NiSi3As (P-3m1), (0001) surface, another cut, no spin by r²SCAN → surface energy 0.04 J/m2
CsCl-type LaAg(110) slab by GGA-PBE → work function 2.85 eV
GaSb, doped with 10^15.8 cm⁻³ Be, grown at 550 °C with anion share 1 by VASP (PBEsol with hybrid band edges) → log10 of the holes per cm³ 17.38, log10 of the compensating charge per cm³ 14.66, supersaturation -1.08 eV
U2Sn5Bi (Pmmm) by r²SCAN → magnetic moment 0.00 μB/atom
HS–Si–Si(CH2)–CH3 dimer structure (applied strain: +1.5%) by GGA-PBE → strain and crowding energy 1.21 eV per dimer, ionisation energy 4.27 eV
LuCuGa3 (Cmcm, no. 63) by r²SCAN → volume 17.1 Å³/atom
zinc ZIF whose ligands have Br, H and H at positions 2, 4 and 5, respectively by our DFT code (rVV10) → stiffness under even strain 8.91 GPa, static permittivity 2.18, largest sphere that fits 10.6 Å
YOI (P4/nmm, no. 129) by DD-r²SCANH with spin-orbit coupling → computed band gap 5.06 eV
La3SbS3 (P2_13, no. 198) by HSE → computed least direct gap 1.49 eV
BaPdZn (P4/nmm, no. 129) by r²SCAN → formation energy -0.48 eV/atom
Pt6Tl2P (I4/mmm) by r²SCAN → volume 17.5 Å³/atom
CePdBi (P63/mmc), (10-12) surface by r²SCAN+rVV10 → surface energy 0.92 J/m2
PtAl12(171) slab (Cmmm, no. 65) by r²SCAN → surface energy 0.99 J/m2
Ge3SiO8 (C2/m, no. 12) by r²SCAN → formation energy -2.07 eV/atom
rocksalt CaTe(100) slab (Fm-3m, no. 225) by r²SCAN+rVV10 → ionization potential 4.87 eV
Ta2Ir3B5 (Imm2), (101) surface by RPBE → adsorption energy of C by RPBE 2.01 eV, adsorption energy of O by RPBE -0.77 eV, adsorption energy of C less that of O by RPBE 2.77 eV
LaIr (Cmcm, no. 63) by r²SCAN+rVV10 → formation energy -0.70 eV/atom
⅔ Cl + ⅓ NC on Si(111) by GGA-PBEsol (remark: counted from the hydrogen-terminated face) → added surface stress -0.211 N/m
PbCuTaS4 (I-4, no. 82) by r²SCAN+rVV10 → magnetic moment 0.00 μB/atom
LiMgRuGe(110) slab (F-43m, no. 216) by r²SCAN → surface energy 0.92 J/m2
B4 ZnO(10-10) slab by band alignment in G0W0 (on r²SCAN's bands) → ionisation energy by G0W0 at the most stable face 7.53 eV, electron affinity by G0W0 4.63 eV [measured: ionisation energy = 8 eV ((10-10) face), electron affinity = 4.6 eV (single crystal, (10-10) face, sputtered and annealed, extrapolated to time zero after annealing, ARUPS)]
Li2PbO3 (C2/c) by r²SCAN → electron effective mass 0.39 m_e
LiBiO2 (R-3m, no. 166) by r²SCAN+rVV10 → computed band gap 2.34 eV
Li3ErCl6 (P321, no. 150) by r²SCAN+rVV10 → density 3.21 g/cm³, energy above competing phases 8 meV/atom